Computed values

1. AuInSn (P42/mmc): DFT-r2SCAN lattice parameter a 4.655 Å, length of lattice vector c 6.759 Å, ρ 9.762 g cm⁻³, average nearest-neighbor distance 2.876 Å
2. Ba2MgPd (R3m): DFT-r2SCAN lattice parameter a 4.685 Å, length of lattice vector c 26.05 Å, ρ 4.080 g cm⁻³, average nearest-neighbor distance 3.114 Å
3. SnSi7 (R3m), -2% biaxial strain parallel to (0001): DFT-r2SCAN lattice parameter a 3.864 Å, length of lattice vector c 39.14 Å, ρ 3.103 g cm⁻³, average nearest-neighbor distance 2.367 Å, shortest Sn–neighbor distance in the first coordination shell 2.486 Å, maximum first-shell Sn–neighbour separation r_max 2.588 Å
4. Mg5S2Te3 (I-4m2): DFT-r2SCAN lattice parameter a 4.397 Å, length of lattice vector c 29.77 Å, ρ 3.280 g cm⁻³, average nearest-neighbor distance 2.634 Å, shortest Mg–neighbor distance in the first coordination shell 2.490 Å, maximum first-shell Mg–neighbour separation r_max 2.776 Å
5. NbIrSn (F-43m): DFT-r2SCAN lattice parameter a 6.204 Å, ρ 11.23 g cm⁻³, average nearest-neighbor distance 2.687 Å, shortest Nb–neighbor distance in the first coordination shell 2.687 Å, maximum first-shell Nb–neighbour separation r_max 2.687 Å; vs observed: a = 6.178 Å
6. NiAs-type NbS (P63/mmc): DFT-r2SCAN lattice parameter a 3.298 Å, length of lattice vector c 6.628 Å, ρ 6.647 g cm⁻³, average nearest-neighbor distance 2.524 Å, shortest Nb–neighbor distance in the first coordination shell 2.524 Å, maximum first-shell Nb–neighbour separation r_max 2.524 Å; vs observed: a = 3.32, c = 6.46 Å (diffraction)
7. TiPdGe (P-62m), +1.2% biaxial strain in the (0001) plane: DFT-r2SCAN lattice parameter a 6.672 Å, length of lattice vector c 3.657 Å, ρ 8.018 g cm⁻³, average nearest-neighbor distance 2.576 Å, shortest Ge–neighbor distance in the first coordination shell 2.496 Å, maximum first-shell Ge–neighbour separation r_max 2.732 Å; vs observed: unstrained TiPdGe (P-62m): a = 6.603, c = 3.7 Å (X-ray diffraction)
8. AgInTe2 (C2/m): DFT-PBEsol lattice parameter a 7.264 Å, b 4.219 Å, length of lattice vector c 7.220 Å, ρ 7.615 g cm⁻³, average nearest-neighbor distance 2.935 Å, average distance d_avg from Te to the 6 nearest atoms 2.966 Å; vs observed: AgInTe2 (chalcopyrite, I-42d): density = 6.12 g/cm³ (X-ray)
9. Ag3As11 (Cm), +2% biaxial strain parallel to (001): DFT-HSE06 lattice parameter a 14.49 Å, b 8.325 Å, length of lattice vector c 7.012 Å, ρ 5.249 g cm⁻³, average nearest-neighbor distance 2.479 Å, shortest Ag–neighbor distance in the first coordination shell 2.618 Å
10. SbP3 (P1): rVV10 lattice parameter a 3.682 Å, ρ 3.881 g cm⁻³, average nearest-neighbor distance 2.371 Å, average distance d_avg from Sb to the 3 nearest atoms 2.648 Å
11. Li2CaPbBr6 (R3): DFT-r2SCAN lattice parameter a 7.187 Å, length of lattice vector c 19.43 Å, ρ 4.246 g cm⁻³, average nearest-neighbor distance 2.743 Å, average distance d_avg from Li to the 6 nearest atoms 2.795 Å
12. Al4SbAs3 (P21): DFT-HSE06 lattice parameter a 7.100 Å, b 7.099 Å, length of lattice vector c 7.100 Å, ρ 4.217 g cm⁻³, average nearest-neighbor distance 2.460 Å, angle β between the conventional lattice vectors a and c 90.13 deg
13. In5P3As2 (R3m): DFT-r2SCAN lattice parameter a 4.233 Å, length of lattice vector c 51.86 Å, ρ 5.057 g cm⁻³, average nearest-neighbor distance 2.575 Å
14. MgLa2 (Cmcm): DFT-PBEsol lattice parameter a 3.792 Å, b 17.50 Å, length of lattice vector c 5.708 Å, ρ 5.296 g cm⁻³, average nearest-neighbor distance 3.374 Å
15. CaMg2Sb2 (P-3m1), +0.5% uniaxial strain along [11-20]: DFT-r2SCAN lattice parameter a 4.663 Å, length of lattice vector c 7.569 Å, ρ 3.858 g cm⁻³, average nearest-neighbor distance 2.933 Å, shortest Ca–neighbor distance in the first coordination shell 3.272 Å, maximum first-shell Ca–neighbour separation r_max 3.282 Å; vs observed: unstrained CaMg2Sb2 (Al2CaSi2 type, P-3m1): density = 3.95 g/cm³ (direct density measurement); unstrained CaMg2Sb2 (P-3m1): a = 4.649, c = 7.561 Å (polycrystal, powder X-ray diffraction)
16. Pt3S2Se4 (Cm): r²SCAN+D3(BJ) lattice parameter a 12.21 Å, b 3.666 Å, length of lattice vector c 8.224 Å, ρ 8.795 g cm⁻³, average nearest-neighbor distance 2.449 Å, angle β between the conventional lattice vectors a and c 98.12 deg
17. Li2InAlSeS3 (P1): DFT-HSE06 lattice parameter a 5.681 Å, b 5.738 Å, length of lattice vector c 6.727 Å, ρ 3.112 g cm⁻³, average nearest-neighbor distance 2.349 Å, shortest Li–neighbor distance in the first coordination shell 2.428 Å
18. Si2CGe (P3m1), +2.4% biaxial strain in the (0001) plane: DFT-r2SCAN lattice parameter a 3.534 Å, length of lattice vector c 5.858 Å, ρ 3.690 g cm⁻³, average nearest-neighbor distance 2.058 Å, shortest C–neighbor distance in the first coordination shell 1.919 Å, maximum first-shell C–neighbour separation r_max 2.112 Å
19. CuBi3O6 (P2/m): DFT-HSE06 lattice parameter a 4.007 Å, b 5.546 Å, length of lattice vector c 6.739 Å, ρ 8.921 g cm⁻³, average nearest-neighbor distance 2.050 Å, angle β between the conventional lattice vectors a and c 102.1 deg
20. BeHg3S2Se2 (Fmm2), +2% biaxial strain parallel to (001): DFT-HSE06 lattice parameter a 8.306 Å, b 8.402 Å, length of lattice vector c 11.14 Å, ρ 7.114 g cm⁻³, average nearest-neighbor distance 2.332 Å, shortest Be–neighbor distance in the first coordination shell 2.108 Å
21. Hf2MoIn (P4/mmm), under an applied pressure of 2 GPa: DFT-r2SCAN lattice parameter a 3.436 Å, length of lattice vector c 6.659 Å, ρ 11.99 g cm⁻³, average nearest-neighbor distance 2.902 Å, shortest Mo–neighbor distance in the first coordination shell 2.855 Å, maximum first-shell Mo–neighbour separation r_max 2.855 Å
22. Ga2AlSb3 (F222): DFT-r2SCAN lattice parameter a 3.128 Å, b 7.753 Å, length of lattice vector c 23.22 Å, ρ 6.273 g cm⁻³, average nearest-neighbor distance 2.828 Å, average distance d_avg from Sb to the 6 nearest atoms 2.941 Å
23. Au2CuSbSe4 (I-42m), under an applied pressure of 1.5 GPa: DFT-r2SCAN lattice parameter a 5.767 Å, length of lattice vector c 11.98 Å, ρ 7.461 g cm⁻³, average nearest-neighbor distance 2.457 Å, shortest Cu–neighbor distance in the first coordination shell 2.380 Å, maximum first-shell Cu–neighbour separation r_max 2.380 Å
24. In3Al3P2As4 (P3m1): DFT-r2SCAN lattice parameter a 4.111 Å, length of lattice vector c 20.26 Å, ρ 4.408 g cm⁻³, average nearest-neighbor distance 2.483 Å
25. CdZn4Te5 (P3m1), -1% biaxial strain parallel to (0001): DFT-r2SCAN lattice parameter a 4.325 Å, length of lattice vector c 36.34 Å, ρ 5.708 g cm⁻³, average nearest-neighbor distance 2.660 Å, shortest Cd–neighbor distance in the first coordination shell 2.770 Å, maximum first-shell Cd–neighbour separation r_max 2.814 Å
26. Mg2SSe (R-3m), +0.5% biaxial strain in the (0001) plane: DFT-r2SCAN lattice parameter a 3.787 Å, length of lattice vector c 18.42 Å, ρ 3.476 g cm⁻³, average nearest-neighbor distance 2.655 Å, shortest Mg–neighbor distance in the first coordination shell 2.638 Å, maximum first-shell Mg–neighbour separation r_max 2.705 Å
27. YScO4 (Cm), +2% biaxial strain in the (010) plane: DFT-r2SCAN lattice parameter a 6.821 Å, b 3.483 Å, length of lattice vector c 6.064 Å, ρ 4.587 g cm⁻³, average nearest-neighbor distance 1.938 Å, shortest Y–neighbor distance in the first coordination shell 2.223 Å
28. Ta4WRu (P4/mmm): DFT-r2SCAN lattice parameter a 3.202 Å, length of lattice vector c 9.836 Å, ρ 16.61 g cm⁻³, average nearest-neighbor distance 2.766 Å, average distance d_avg from Ta to the 14 nearest atoms 2.986 Å
29. V4Si3Ge (R3): DFT-r2SCAN lattice parameter a 6.685 Å, length of lattice vector c 8.282 Å, ρ 5.606 g cm⁻³, average nearest-neighbor distance 2.395 Å
30. PtNiRu2 (P4/mmm): DFT-r2SCAN lattice parameter a 3.722 Å, length of lattice vector c 3.837 Å, ρ 14.24 g cm⁻³, average nearest-neighbor distance 2.632 Å, average distance d_avg from Ru to the 12 nearest atoms 2.659 Å
31. ZrSe2I2 (C2/m): r²SCAN+D3(BJ) lattice parameter a 7.297 Å, b 12.78 Å, length of lattice vector c 7.507 Å, ρ 5.103 g cm⁻³, average nearest-neighbor distance 2.658 Å, angle β between the conventional lattice vectors a and c 110.7 deg
32. SrCaAu2Ga2 (P-3m1), uniaxially strained by -0.75% along [1-100]: DFT-r2SCAN lattice parameter a 4.551 Å, length of lattice vector c 7.693 Å, ρ 7.918 g cm⁻³, average nearest-neighbor distance 2.834 Å, shortest Au–neighbor distance in the first coordination shell 2.623 Å, maximum first-shell Au–neighbour separation r_max 2.639 Å